Computed values

According to HSE06@PBE, GeSiN2 [R3m] has a computed energy gap of 2.49 eV.
According to PBE+D3(BJ), SnSiGe8C2 [Cm] (-1.6% (010) biaxial strain) has a computed energy gap of 0.00 eV.
According to DFT (PBE), Al4ZrBaGe4 [P2/m] (-1.5% (001) biaxial strain) has a computed energy gap of 0.00 eV.
When MoSe1.5Te0.5 (alloy, P63/mmc) is measured, the optical gap is 1.42 eV (1 layer, photoluminescence peak). At the DFT-LDA level, ordered MoSe1.5Te0.5 [P3m1] (+1% (0001) biaxial strain) shows a computed energy gap of 0.48 eV.